Q: What does r2SCAN+rVV10 give for wurtzite BAs (P6₃mc) (temperature: 300)?
A: The c-axis phonon thermal conductivity κ_ph at T = 300 K (Boltzmann transport equation, r²SCAN meta-GGA) is 873.74 W/m·K and the gain in phonon thermal conductivity at 300 K on removing isotope scattering (r2SCAN with a dispersion correction) is 15.1 %.
As measured, BAs (F-43m) has a thermal conductivity of 1320 W/(m K) (295 K).

Task: estimate the r2SCAN result for PaCoSn (F-43m) (temperature: 300).
Answer: c-axis phonon thermal conductivity κ_ph at T = 300 K (Boltzmann transport equation, r²SCAN meta-GGA) 14.11 W/m·K

Task: estimate the r2SCAN result for Tl₂Pb₃O₄ (C2/c) (temperature: 300).
Answer: c-axis phonon thermal conductivity κ_ph at T = 300 K (Boltzmann transport equation, r²SCAN meta-GGA) 1.22 W/m·K

Task: estimate the r2SCAN result for Mg₂SnAs₂Se (I-4m2) (temperature: 300).
Answer: c-axis phonon thermal conductivity κ_ph at T = 300 K (Boltzmann transport equation, r²SCAN meta-GGA) 9.17 W/m·K

Task: estimate the r2SCAN result for CsInSi₇Te₁₂ (P1) (temperature: 300).
Answer: c-axis phonon thermal conductivity κ_ph at T = 300 K (Boltzmann transport equation, r²SCAN meta-GGA) 0.18 W/m·K

Task: estimate the r2SCAN result for Lu2SnS5 (Imm2) (temperature: 300).
Answer: c-axis phonon thermal conductivity κ_ph at T = 300 K (Boltzmann transport equation, r²SCAN meta-GGA) 4.17 W/m·K

Q: What does r2SCAN+rVV10 give for IrSiS (P2₁/c) (temperature: 300)?
A: The c-axis phonon thermal conductivity κ_ph at T = 300 K (Boltzmann transport equation, r²SCAN meta-GGA) is 32.33 W/m·K.

Task: estimate the r2SCAN result for delafossite CuGaO₂ (temperature: 300).
Answer: c-axis phonon thermal conductivity κ_ph at T = 300 K (Boltzmann transport equation, r²SCAN meta-GGA) 42.15 W/m·K